First-principles data

HfZr4O [C2/c], (40-1) surface by r2SCAN+rVV10 → E_vac − EF 3.4 eV
alpha-PbO2-type GeO₂ [#60] by PBEsol → bulk modulus 240 GPa [observed: bulk modulus = 256 GPa (powder, diamond-anvil X-ray diffraction)]
Ce₅Zr₃O₁₆ [#21] by r²SCAN → formation energy -3.7 eV/atom
Ba₃O [#148] by r²SCAN → mean atomic volume 41 Å^3/atom
ScO (031) surface [#59] by r²SCAN (remark: on (031), with the saddle 0.17 eV below the gas) → dissociative adsorption barrier of gas-phase H₂ (r2SCAN) 0 eV
Zr₁₅N₁₆ (11̄1) surface [#2] by r²SCAN → surface energy σ 1.5 J/m2
Ba₁₂In₃O₄ [#204] by r2SCAN+rVV10 → magnetic moment per atom 0.0 μ_B/atom
Mg4CdS5 [R3m] by r²SCAN → mean atomic volume 23 Å^3/atom
ε-In₂S₃ (0001) surface, atoms: as cut, against: CdTe by r2SCAN+rVV10 → semilocal ionisation potential IP = E_vac − EV 5.04 eV, χ (semilocal DFT) 3.96 eV
Ti₂PtAl [#139] by r²SCAN → magnetic moment per atom 0.0 μ_B/atom
MgNb₂O₆ (011) surface [#60] by r2SCAN+rVV10 (remark: perhaps lowered by a distortion) → surface energy σ 1.3 J/m2
B11 TiAu [P4/nmm] by derived from r2SCAN, and from the RPA on the lowest face (on RPBE's orbitals, with r2SCAN's relaxation) → shear modulus × atomic spacing / surface energy (RPA) 9.3
Zr₄GaC₃ [#194], copper dissolved at low concentration by r²SCAN → Cu solution energy E_sol 0.92 eV, solution energy of Cu at the solubility limit 0.98 eV, change in crystal volume on incorporating a single copper impurity -0.1 Å^3, solution enthalpy difference (at saturation minus from the element) 0.07 eV
Ti₄TaC₅ [#87] by r²SCAN → mean atomic volume 10 Å^3/atom
ZrAl₈C₇ [#166] by HSE06 → magnetic moment per atom 0.0 μ_B/atom
BiIr₂O₆ [#162] by r²SCAN → formation energy -0.9 eV/atom